Calculated properties

SCC-DFTB+LJ (tight binding) gives C24H12 (space group P21/c) (at 3 GPa) a calculated band gap Eg of 2.67 eV. In experiments on C24H12 (P21/c), the optical gap is 2.8 eV (film, 100 nm, electron energy-loss spectroscopy).
HSE12 gives ordered PtGe0.5Sn0.5 (space group Fdd2) a calculated band gap Eg of 0.00 eV.